Computed values

compound  symmetry  system  functional  remark  result  lab value
Ta4SnC2S  P-6m2, No. 187  -  mBEEF  -  E_f -0.52 eV/atom  -
InAl4BN6  Cm, No. 8  -  PBEsol  -  E_f -0.97 eV/atom  -
BaPt2BiSb  P2_1/m, No. 11  keeping the BaAu2BiSb lattice  r2SCAN  doubtful  DOS near EF (about ±0.2 eV) 0.551 states/eV per atom  -
La2Pt8P  Amm2, No. 38  uniaxial [100] strain of +1.6%  rMS-RPBEl  -  DOS near EF (about ±0.4 eV) 0.458 states/eV per atom  -
V2Re7  P-3m1, No. 164  -2.4% (0001) biaxial strain  LDA (VWN)  -  DOS near EF (about ±0.2 eV) 0.791 states/eV per atom  -
PdTeO3  P2_1/m, No. 11  -1% (001) biaxial strain  evGW0@PBEsol  -  theoretical min. direct gap 1.792 eV; median optical excitation energy 6.371 eV  -
Na6O2ClBr  Cmmm, No. 65  -  MACE-MPA-0 (machine-learned potential)  -  VRH shear modulus G 20.65 GPa; polycrystalline Young's modulus (Hill) 48.84 GPa; Poisson's ratio (Hill) 0.183; aggregate compressional wave velocity VP 4.744 km/s; isotropic aggregate VS 2.956 km/s; elastic Debye temperature θD 357.0 K  -
K3CeP2S8  P2_1/c, No. 14  -  r2SCAN  -  atomic volume 26.8 Å³ per atom  volume 26.32 Å³/atom (diffraction)
titanium  P6/mmm, No. 191  +1% strain along the [0001] axis, no transverse cell relaxation  optB88-vdW  doubtful: the average over energy may be far from the value at the Fermi level itself, and can even change the other way  DOS near EF (about ±0.2 eV) 1.075 states/eV per atom  -
In5GaP4Sb2  Cm, No. 8  (001) biaxial strain, ε∥ = +1.6%, ε⊥ = 0  r2SCAN  -  ⟨dNN⟩ 2.570 Å; minimum first-shell distance around Ga 2.380 Å; maximum distance from Ga to its first-shell neighbors 2.664 Å  -
MgLuCu2  Amm2, No. 38  -  PBEsol  -  atomic volume 17.9 Å³ per atom  -
HfTaAl  P63/mmc  -  LDA  -  atomic volume 17.5 Å³ per atom  -
PtIrGeSi  Pm, No. 6  -  SevenNet-0 (machine-learned potential)  -  VRH shear modulus G 27.68 GPa; polycrystalline Young's modulus (Hill) 77.92 GPa; Poisson's ratio (Hill) 0.407; aggregate compressional wave velocity VP 3.720 km/s; isotropic aggregate VS 1.470 km/s; elastic Debye temperature θD 197.6 K  -
Ta2Se5  Pmmn, No. 59  -1% (001) biaxial strain  r2SCAN+D3(BJ)  -  reciprocal of the direction-averaged inverse hole effective mass 0.693 m_0; energy difference ΔE with respect to the unstrained lattice 1.386 meV/atom; ⟨σ∥⟩ (tension positive) -0.691 GPa  -
In2GaAlSb4  R3m  -  LDA  doubtful: it includes the strain energy of another functional's geometry  E_f -0.10 eV/atom  -
EuPdRuGe2  I-4m2, No. 119  -  r2SCAN  -  net magnetic moment μ 1.39 μB per atom  -
ordered Hf0.2Ti0.8S2  P-3m1, No. 164  +1.5% (0001) biaxial strain  r2SCAN+D3(BJ)  -  atomic volume 20.1 Å³ per atom  -
PtCu15  P-6m2  -  r2SCAN  -  bulk elastic modulus 168 GPa  -
AsSe2  C2/m, No. 12  -  PBEsol+D3(BJ)  -  atomic volume 22.5 Å³ per atom  -
NiAuAl4  P3m1, No. 156  keeping the NiCuAl4 lattice  PBEsol+SOC  doubtful  DOS near EF (about ±0.2 eV) 0.309 states/eV per atom  -
Rb3K2LiP2  R-3m, No. 166  -  r2SCAN  -  E_f -0.40 eV/atom  -
In5AlP4Bi2  P3m1, No. 156  -  LDA  doubtful: it includes the strain energy of another functional's geometry  E_f -0.10 eV/atom  -
In4SnSe8  R3m, No. 160  uniaxial [1-100] strain of +3%  r2SCAN  doubtful: the gap is so narrow that the bands may be crossed or inverted  theoretical min. direct gap 0.098 eV  -
TiRhCu  Cmcm  -  PBEsol  -  lattice parameter a 3.337 Å; b-axis lattice constant 12.44 Å; c-axis lattice parameter 3.889 Å; ρ 8.817 g cm⁻³; ⟨dNN⟩ 2.565 Å  -